{"compound": "half-Heusler TiRhSb", "method": "PET-OMAD-S (machine-learned potential)", "longitudinal speed of sound in a polycrystal [km/s]": 5.019, "transverse speed of sound in a polycrystal [km/s]": 2.529, "elastic Debye temperature [K]": 318.6}
{"compound": "C15 NaAu2", "method": "PET-OMAD-S (machine-learned potential)", "longitudinal speed of sound in a polycrystal [km/s]": 3.237, "transverse speed of sound in a polycrystal [km/s]": 1.593, "elastic Debye temperature [K]": 197.0}
{"compound": "B2 HfRu", "method": "SevenNet-0 (machine-learned potential)", "longitudinal speed of sound in a polycrystal [km/s]": 4.189, "transverse speed of sound in a polycrystal [km/s]": 1.419, "elastic Debye temperature [K]": 186.4}
{"compound": "alpha-Sn", "space_group": "No. 227", "system": "+0.75% (110) biaxial strain", "method": "PBEsol", "longitudinal speed of sound in a polycrystal [km/s]": 3.522, "transverse speed of sound in a polycrystal [km/s]": 1.976, "elastic Debye temperature [K]": 199.6, "lab value": "unstrained Sn (I41/amd): longitudinal speed of sound = 3380 m/s (293 K), transverse speed of sound = 1670 m/s (298 K, rolled); unstrained Sn (gray, Fd-3m): Debye temperature = 210 K"}
{"compound": "rock-salt KCl", "method": "PBE", "longitudinal speed of sound in a polycrystal [km/s]": 3.914, "transverse speed of sound in a polycrystal [km/s]": 2.217, "elastic Debye temperature [K]": 230.8, "lab value": "longitudinal speed of sound = 3.88 km/s (298 K), transverse speed of sound = 2.175 km/s (295 K, Voigt-Reuss-Hill average of measured elastic constants), Debye temperature = 230 K (sylvite)"}
{"compound": "griceite (LiF)", "method": "PET-OMAD-S (machine-learned potential)", "longitudinal speed of sound in a polycrystal [km/s]": 7.728, "transverse speed of sound in a polycrystal [km/s]": 4.574, "elastic Debye temperature [K]": 753.8, "lab value": "longitudinal speed of sound = 7.16 km/s, transverse speed of sound = 4.31 km/s, Debye temperature = 730 K (calorimetric, near 0 K, from T^3 law)"}
{"compound": "cubic K4HF3", "space_group": "No. 221", "method": "PBEsol", "longitudinal speed of sound in a polycrystal [km/s]": 4.669, "transverse speed of sound in a polycrystal [km/s]": 2.666, "elastic Debye temperature [K]": 330.6}
{"compound": "rock-salt ZrN", "method": "PET-OMAD-S (machine-learned potential)", "longitudinal speed of sound in a polycrystal [km/s]": 7.513, "transverse speed of sound in a polycrystal [km/s]": 4.251, "elastic Debye temperature [K]": 618.6, "lab value": "Debye temperature = 515 K (calorimetric)"}
{"compound": "zinc-blende CdTe", "system": "uniaxial [110] strain of +2.4%", "method": "PBEsol", "longitudinal speed of sound in a polycrystal [km/s]": 3.184, "transverse speed of sound in a polycrystal [km/s]": 1.562, "elastic Debye temperature [K]": 160.5, "lab value": "unstrained CdTe (cubic, F-43m): Debye temperature = 162 K (300 K); unstrained CdTe (zincblende, F-43m): longitudinal speed of sound = 3.4 km/s (300 K), transverse speed of sound = 1.7 km/s (300 K)"}
{"compound": "elpasolite Cs2NaYF6", "space_group": "Fm-3m", "method": "PET-OMAD-S (machine-learned potential)", "longitudinal speed of sound in a polycrystal [km/s]": 3.701, "transverse speed of sound in a polycrystal [km/s]": 2.068, "elastic Debye temperature [K]": 260.1}
{"compound": "cubic LuTiRu2", "space_group": "No. 225", "method": "LDA", "longitudinal speed of sound in a polycrystal [km/s]": 5.122, "transverse speed of sound in a polycrystal [km/s]": 2.615, "elastic Debye temperature [K]": 350.6}
{"compound": "MgCdTe2", "space_group": "P-4m2", "method": "PBEsol", "longitudinal speed of sound in a polycrystal [km/s]": 3.393, "transverse speed of sound in a polycrystal [km/s]": 1.615, "elastic Debye temperature [K]": 167.3}
{"compound": "rock-salt BaSe", "space_group": "Fm-3m", "method": "PBE", "longitudinal speed of sound in a polycrystal [km/s]": 3.632, "transverse speed of sound in a polycrystal [km/s]": 2.087, "elastic Debye temperature [K]": 207.3}
{"compound": "antifluorite Li2Te", "space_group": "Fm-3m", "method": "PET-OMAD-S (machine-learned potential)", "longitudinal speed of sound in a polycrystal [km/s]": 3.700, "transverse speed of sound in a polycrystal [km/s]": 2.093, "elastic Debye temperature [K]": 246.1}
{"compound": "orthorhombic HfZrTi2N2", "space_group": "No. 38", "method": "PBEsol", "longitudinal speed of sound in a polycrystal [km/s]": 6.696, "transverse speed of sound in a polycrystal [km/s]": 3.768, "elastic Debye temperature [K]": 521.7}
{"compound": "ScAlN2", "space_group": "R-3m", "system": "+3.38% shear strain between [0001] and [11-20]", "method": "PBEsol", "longitudinal speed of sound in a polycrystal [km/s]": 10.22, "transverse speed of sound in a polycrystal [km/s]": 6.135, "elastic Debye temperature [K]": 946.2}
{"compound": "Li2ZrN2", "space_group": "P-3m1", "system": "+1.6% biaxial strain in the (0001) plane", "method": "PBEsol", "longitudinal speed of sound in a polycrystal [km/s]": 8.061, "transverse speed of sound in a polycrystal [km/s]": 5.129, "elastic Debye temperature [K]": 774.1}
{"compound": "Nowotny–Juza LiZnP", "system": "at 6 GPa", "method": "PET-OMAD-S (machine-learned potential)", "longitudinal speed of sound in a polycrystal [km/s]": 6.523, "transverse speed of sound in a polycrystal [km/s]": 3.885, "elastic Debye temperature [K]": 530.2}
{"compound": "B2 CoAl", "system": "at 9 GPa", "method": "PET-OMAD-S (machine-learned potential)", "longitudinal speed of sound in a polycrystal [km/s]": 7.730, "transverse speed of sound in a polycrystal [km/s]": 4.467, "elastic Debye temperature [K]": 669.2, "lab value": "CoAl (Pm-3m) at ambient pressure: Debye temperature = 630 K (calorimetric, adiabatic low-temperature calorimetry)"}
{"compound": "TaWMoIr", "space_group": "F-43m", "method": "MACE-MPA-0 (machine-learned potential)", "longitudinal speed of sound in a polycrystal [km/s]": 4.428, "transverse speed of sound in a polycrystal [km/s]": 1.554, "elastic Debye temperature [K]": 208.6}
{"compound": "inverse perovskite La3InN", "method": "PET-OMAD-S (machine-learned potential)", "longitudinal speed of sound in a polycrystal [km/s]": 3.966, "transverse speed of sound in a polycrystal [km/s]": 2.128, "elastic Debye temperature [K]": 237.4}
{"compound": "cubic PtAuCu6", "space_group": "No. 225", "method": "PBE", "longitudinal speed of sound in a polycrystal [km/s]": 4.375, "transverse speed of sound in a polycrystal [km/s]": 2.188, "elastic Debye temperature [K]": 308.2}
{"compound": "3C-SiC", "space_group": "F-43m", "system": "at 2 GPa", "method": "PET-OMAD-S (machine-learned potential)", "longitudinal speed of sound in a polycrystal [km/s]": 11.82, "transverse speed of sound in a polycrystal [km/s]": 7.340, "elastic Debye temperature [K]": 1109, "lab value": "SiC (3C, F-43m) at ambient pressure: Debye temperature = 1200 K (quoted as acoustic-phonon Debye temperature, approximate); SiC (cubic, F-43m) at ambient pressure: longitudinal speed of sound = 11.2 km/s; SiC (phase not stated) at ambient pressure: transverse speed of sound = 7.27 km/s (approximate)"}
{"compound": "cubic ScRu", "space_group": "No. 221", "system": "fixed TiRu cell", "method": "PET-MAD-S 1.6 (machine-learned potential)", "longitudinal speed of sound in a polycrystal [km/s]": 6.231, "transverse speed of sound in a polycrystal [km/s]": 3.102, "elastic Debye temperature [K]": 424.7}